{"compound": "ZrTe2", "system": "sheet, on the lattice of TiTe2", "method": "DFT-r2SCAN", "DOS within ~0.2 eV of EF [states/eV per atom]": 0.331}
{"compound": "YCu2Er", "space_group": "Fm-3m", "system": "on the lattice of YCu2In", "method": "DFT-PBEsol", "DOS within ~0.2 eV of EF [states/eV per atom]": 1.454, "average Fermi velocity [10⁵ m/s]": 1.923, "spin polarization ratio near the Fermi energy [%]": -60.46, "shear modulus (VRH average) [GPa]": 47.33, "isotropic Young's modulus in the Voigt–Reuss–Hill (VRH) scheme [GPa]": 125.5, "C11 [GPa]": 164.7}
{"compound": "PtPdGe2", "space_group": "P21/m", "system": "-1.5% uniaxial strain along [010]", "method": "DFT (LDA)", "DOS within ~0.2 eV of EF [states/eV per atom]": 0.260}
{"compound": "FeMnNi5Pd", "space_group": "P4/mmm, No. 123", "system": "under biaxial strain of +1.6% in the (100) plane", "method": "DFT-PBEsol", "DOS within ~0.2 eV of EF [states/eV per atom]": 0.707, "spin polarization ratio near the Fermi energy [%]": -40.66, "highest spin moment of any atom [Bohr magnetons]": 3.476, "total energy per atom referenced to zero strain [meV atom⁻¹]": 4.801, "mean in-plane stress σ∥ (positive = tensile) [GPa]": 4.052}
{"compound": "D022 TaAl3", "space_group": "I4/mmm", "system": "+2% uniaxial strain along [001]", "method": "DFT-PBE", "DOS within ~0.2 eV of EF [states/eV per atom]": 0.174, "average Fermi velocity [10⁵ m/s]": 3.524, "total energy per atom referenced to zero strain [meV atom⁻¹]": 4.942, "uniaxial stress (+ tensile, − compressive) [GPa]": 4.974}
{"compound": "AuO2Pb", "space_group": "P63/mmc, No. 194", "method": "DFT (LDA)", "DOS within ~0.2 eV of EF [states/eV per atom]": 0.365}
{"compound": "hcp lithium", "space_group": "P63/mmc, No. 194", "method": "DFT-r2SCAN", "DOS within ~0.2 eV of EF [states/eV per atom]": 0.454, "average Fermi velocity [10⁵ m/s]": 8.674}
{"compound": "AlCuNiRu", "space_group": "P4mm, No. 99", "system": "uniaxial ε_[001] = +2%, ε⊥ = 0", "method": "DFT-r2SCAN", "DOS within ~0.2 eV of EF [states/eV per atom]": 0.956, "average Fermi velocity [10⁵ m/s]": 2.693}
{"compound": "PrNi2Sb2", "space_group": "I4/mmm", "method": "PBE+U", "remark": "not the ground state; doubtful: the cell isn't fully relaxed", "DOS within ~0.2 eV of EF [states/eV per atom]": 0.397, "spin polarization ratio near the Fermi energy [%]": -1.66, "highest spin moment of any atom [Bohr magnetons]": 1.929}
{"compound": "MoTa2", "space_group": "Fmmm, No. 69", "system": "constrained to the W2Mo lattice", "method": "DFT-PBEsol", "DOS within ~0.2 eV of EF [states/eV per atom]": 0.814, "average Fermi velocity [10⁵ m/s]": 6.201, "direction-averaged ωp [eV]": 8.463, "direction-averaged ρλ [10⁻¹⁶ Ω m²]": 5.345}
{"compound": "ordered W2Ga0.5Al0.5C", "space_group": "P-6m2, No. 187", "system": "uniaxial strain ε = -1% along [0001]", "method": "DFT-PBEsol", "DOS within ~0.2 eV of EF [states/eV per atom]": 0.538, "total energy per atom referenced to zero strain [meV atom⁻¹]": 0.874, "uniaxial stress (+ tensile, − compressive) [GPa]": -1.912}
{"compound": "Ag2NiPt", "space_group": "P3m1, No. 156", "method": "SCAN", "DOS within ~0.2 eV of EF [states/eV per atom]": 0.471, "average Fermi velocity [10⁵ m/s]": 6.280, "spin polarization ratio near the Fermi energy [%]": -30.88, "highest spin moment of any atom [Bohr magnetons]": 1.106}
{"compound": "ordered YCI0.5Br0.5", "system": "ultrathin sheet", "method": "DFT-PBEsol", "DOS within ~0.2 eV of EF [states/eV per atom]": 0.302}
{"compound": "molybdenum diphosphide", "space_group": "Cmc21, No. 36", "method": "DFT-PBEsol", "DOS within ~0.2 eV of EF [states/eV per atom]": 0.166}
{"compound": "Bi4SeTe5", "space_group": "Cm", "system": "at 4 GPa", "method": "r²SCAN+D4", "DOS within ~0.2 eV of EF [states/eV per atom]": 0.035}
{"compound": "NbO4V", "space_group": "Cmmm, No. 65", "system": "under biaxial strain of +3% in the (001) plane", "method": "DFT-PBEsol", "DOS within ~0.2 eV of EF [states/eV per atom]": 0.524, "spin polarization ratio near the Fermi energy [%]": 78.13, "highest spin moment of any atom [Bohr magnetons]": 1.420, "total energy per atom referenced to zero strain [meV atom⁻¹]": 21.40, "mean in-plane stress σ∥ (positive = tensile) [GPa]": 10.73}
{"compound": "Ag3Pd", "space_group": "I4/mmm, No. 139", "system": "uniaxial strain ε = +3% along [001]", "method": "DFT (LDA)", "DOS within ~0.2 eV of EF [states/eV per atom]": 0.291, "average Fermi velocity [10⁵ m/s]": 9.934, "total energy per atom referenced to zero strain [meV atom⁻¹]": 2.754, "uniaxial stress (+ tensile, − compressive) [GPa]": 2.155}
{"compound": "ordered Zr0.5Ti0.5Ge", "space_group": "R-3m, No. 166", "method": "rev-vdW-DF2", "DOS within ~0.2 eV of EF [states/eV per atom]": 0.271}
{"compound": "Nb2Si4TiV", "space_group": "Pmm2, No. 25", "system": "uniaxial strain ε = -1.2% along [100]", "method": "DFT-r2SCAN", "DOS within ~0.2 eV of EF [states/eV per atom]": 0.418}
{"compound": "rutile tantalum dioxide", "space_group": "P42/mnm, No. 136", "method": "WC", "DOS within ~0.2 eV of EF [states/eV per atom]": 0.382}
{"compound": "fcc palladium", "method": "PW91", "DOS within ~0.2 eV of EF [states/eV per atom]": 2.241, "average Fermi velocity [10⁵ m/s]": 2.683, "shear modulus (VRH average) [GPa]": 43.97, "isotropic Young's modulus in the Voigt–Reuss–Hill (VRH) scheme [GPa]": 121.4, "C11 [GPa]": 197.7, "C12 [GPa]": 155.2, "lab value": "shear modulus 44.1 GPa (polycrystal, 293 K), Young's modulus 121 GPa (isotropic mean value), C11 222.13 GPa (single crystal, 293 K, ultrasonic), C12 176.1 GPa (0 K, low-temperature limit)"}
{"compound": "CdCu2O4Si", "space_group": "P-3m1, No. 164", "method": "DFT-PBEsol", "DOS within ~0.2 eV of EF [states/eV per atom]": 0.458, "highest spin moment of any atom [Bohr magnetons]": 0.000}
{"compound": "Co2Ge4NiPd", "space_group": "Pm, No. 6", "method": "DFT-PBE", "DOS within ~0.2 eV of EF [states/eV per atom]": 0.427}
{"compound": "Ac2ZnGe", "space_group": "Fm-3m", "method": "DFT (LDA)", "DOS within ~0.2 eV of EF [states/eV per atom]": 0.877, "average Fermi velocity [10⁵ m/s]": 3.775}
{"compound": "C2NbV", "space_group": "P-6m2, No. 187", "system": "under biaxial strain of -2% in the (0001) plane", "method": "DFT-PBEsol", "DOS within ~0.2 eV of EF [states/eV per atom]": 0.556, "average Fermi velocity [10⁵ m/s]": 3.722, "total energy per atom referenced to zero strain [meV atom⁻¹]": 12.88, "mean in-plane stress σ∥ (positive = tensile) [GPa]": -10.13}
{"compound": "AgCo2Cu3", "space_group": "Pm, No. 6", "method": "DFT-r2SCAN", "DOS within ~0.2 eV of EF [states/eV per atom]": 0.553, "spin polarization ratio near the Fermi energy [%]": -49.16, "highest spin moment of any atom [Bohr magnetons]": 1.956}
{"compound": "ordered W0.5Mo0.5Si2", "space_group": "P4/mmm, No. 123", "method": "DFT-r2SCAN", "DOS within ~0.2 eV of EF [states/eV per atom]": 0.074}
{"compound": "β-AgLi", "space_group": "Pm-3m, No. 221", "method": "r²SCAN+D4", "DOS within ~0.2 eV of EF [states/eV per atom]": 0.272}
{"compound": "MoS2TaTe2", "space_group": "P-6m2, No. 187", "system": "uniaxial strain ε = -1.6% along [0001]", "method": "SCAN", "DOS within ~0.2 eV of EF [states/eV per atom]": 0.721}
{"compound": "ordered Hg0.5Zn0.5Al3", "space_group": "P4/mmm, No. 123", "system": "under biaxial strain of +2.4% in the (110) plane", "method": "PBE+D3(BJ)", "DOS within ~0.2 eV of EF [states/eV per atom]": 0.373}
{"compound": "ordered Sn0.5Si0.5AlO3", "space_group": "P-6m2, No. 187", "system": "under 3 GPa", "method": "DFT-PBE", "DOS within ~0.2 eV of EF [states/eV per atom]": 0.227}
{"compound": "hcp gold", "method": "RPBE", "DOS within ~0.2 eV of EF [states/eV per atom]": 0.316, "average Fermi velocity [10⁵ m/s]": 12.75}